r2SCAN run on SnSiSSe3, 2D form, ε_biax = +1.2% in plane (remark: doubtful) finished: electron affinity χ = 5.7 eV
AM05 run on RhCoCuNi (Pmm2), Pmm2 order with 50% unlike pairs finished: density of states within about 0.4 eV of the Fermi energy = 1.334 states/eV per atom, electron spin polarization in an energy window around EF = -50.03 %, maximum local spin moment = 1.832 μ_B
HSE06@PBE run on beta-silicon nitride (P6_3/m), under an applied pressure of 2.5 GPa finished: calculated direct band gap = 6.067 eV; vs experiment: Si3N4 (Fd-3m) at ambient pressure: band gap 5.05 eV
LDA run on GeSiC2 (P-3m1) (remark: doubtful: it includes the strain energy of another functional's geometry) finished: formation energy from the elements = 0.6 eV/atom
SCAN run on niobium tantalum nitride (NbTaN2) (P-6m2) finished: density of states within about 0.2 eV of the Fermi energy = 0.166 states/eV per atom, mean magnitude of the group velocity on the Fermi surface = 4.784 10⁵ m/s
PBEsol run on yttrium cobalt boride (YCo4B) (P6/mmm) finished: density of states within about 0.4 eV of the Fermi energy = 1.135 states/eV per atom, electron spin polarization in an energy window around EF = -52.90 %, maximum local spin moment = 1.565 μ_B; vs experiment: ordered moment 0.6 μB (powder, for Co, neutron diffraction)
PET-OMat-S (machine-learned potential) run on PtNiGeSi (Pmn21) finished: wavenumber of the lowest-lying optical phonon at the Brillouin zone centre (negative if imaginary) = 67.18 cm⁻¹
PET-OMat-S (machine-learned potential) run on hafnium ruthenium vanadium nitride (Hf2Ru2VN5) (I4/mmm) finished: formation energy from the elements = -0.7 eV/atom
PBE0 run on Sn2CSi5 (Cmm2), -2% uniaxial strain parallel to [100] finished: calculated electronic band gap = 0.0 eV
PBEsol run on silver antimony sulfide (Pmmm), (001)-plane biaxial strain: +1.6% finished: atomic volume = 24 Å³/atom; vs experiment: unstrained AgSbS2 (C2/c): volume 23.17 Å³/atom (diffraction)
Stillinger-Weber (force field) run on CdHg3STe3 (Pmm2), +2.25% uniaxial strain parallel to [100] finished: energy difference ΔE with respect to the unstrained lattice = 2.341 meV atom⁻¹, applied uniaxial stress (σ > 0 for tension) = 1.070 GPa
PET-OMAD-S (machine-learned potential) run on GaBPSb (Pmm2) (remark: doubtful: it relaxed to a cell whose proportions differ from the given one's by over 8%) finished: formation energy from the elements = 0.1 eV/atom
LDA run on AgIn intermetallic (P4/mmm), (110)-plane biaxial strain: +2% finished: density of states within about 0.2 eV of the Fermi energy = 0.326 states/eV per atom, mean magnitude of the group velocity on the Fermi surface = 12.50 10⁵ m/s, energy difference ΔE with respect to the unstrained lattice = 4.048 meV atom⁻¹, average in-plane stress (tensile positive) = 1.726 GPa
LDA run on Pb2Zn5S6Se (R3m) (remark: doubtful: the gap is so narrow that the bands may be inverted) finished: CBM effective mass = 0.82 m_0
PBE0 run on aluminium vanadate (I-4m2), (100)-plane biaxial strain: +0.5% finished: calculated electronic band gap = 2.4 eV
PBE+D3 run on Cd4SeTe3 (I-42m), using the Hg4SeTe3 cell parameters finished: CBM effective mass = 0.05 m_0